First-principles data

Q: What does r2SCAN+rVV10 give for orthorhombic FeWSi2 (Amm2)?
A: The net magnetic moment μ is 0.34 Bohr magnetons per atom.

Q: What does DFT (LDA) give for monoclinic HfZrSe2Te2 (Pm)?
A: The V/N is 25.5 Å³ per atom.

Task: estimate the DFT-PBE result for AgInTe2 (I-42d).
Answer: computed band gap 0.25 eV
In the lab, it shows a band gap of 0.96 eV.

Task: estimate the PBE+D3(BJ) result for a nanosheet of indium(II) selenide (InSe) (bilayer, one layer rotated by 180°, Se directly above In).
Answer: a 4.030 Å, average nearest-neighbor distance ⟨dNN⟩ 2.662 Å, thickness d from the bottommost to the topmost atom 13.77 Å and centre-to-centre interlayer spacing 8.386 Å